Calculated properties

crystal & symmetry & functional & r2SCAN gap without SOC [eV] & experiment \\
\hline
Li2GeO3 & C2/m & r2SCAN & 5.29 & Li2GeO3 (Cmc21): optical gap = 6.0 eV \\
CuInTiS3 & P21/m & r2SCAN & 0.15 & - \\
InSbCl$_6$ & No. 143 & r2SCAN & 3.05 & - \\
C$_{10}$H$_{14}$O$_3$S$_2$ & No. 4 & r2SCAN & 2.76 & - \\
C$_{14}$H$_{13}$N$_3$O & No. 4 & r2SCAN & 2.85 & - \\
AuLaBaS$_3$ & No. 63 & r2SCAN & 2.07 & - \\
NbMnFeSi & F-43m & r2SCAN & 0.19 & - \\
Cd$_2$RbCs$_3$H$_8$ & No. 164 & r2SCAN & 3.98 & - \\
BiCa$_2$Ba$_2$SbS & No. 107 & r2SCAN & 0.83 & - \\
ScMgRbO$_3$ & No. 63 & r2SCAN & 4.84 & - \\
ScCdLiF$_6$ & No. 163 & r2SCAN & 6.28 & - \\
Ra2(NO3)(OH)3 & P-62m & r2SCAN & 3.01 & - \\
C$_{10}$H$_{12}$N$_2$O$_2$ & No. 4 & r2SCAN & 2.22 & - \\
C14H11N3O5 & P-1 & r2SCAN & 2.09 & - \\
Sr$_2$RaF$_6$ & No. 139 & r2SCAN & 6.64 & - \\
AuBa$_2$P & No. 225 & r2SCAN & 0.89 & - \\
ThAs8O18 & C2/c & r2SCAN & 4.47 & - \\
barium aluminum niobate (Ba$_2$AlNbO$_6$) & No. 225 & r2SCAN & 3.48 & - \\
TcTaS$_4$ & No. 6 & r2SCAN & 0.46 & - \\
Cs$_5$AuO$_5$C & No. 25 & r2SCAN & 1.37 & - \\
C12H22N10O8 & P-1 & r2SCAN & 2.12 & - \\
Bi$_2$Au$_3$K$_2$Fr & No. 166 & r2SCAN & 0.99 & - \\
ordered Sn$_{0.25}$Ge$_{0.75}$Br$_2$ & No. 166 & r2SCAN & 2.16 & - \\
Li3Mg5SnAs3 & R3m & r2SCAN & 0.19 & - \\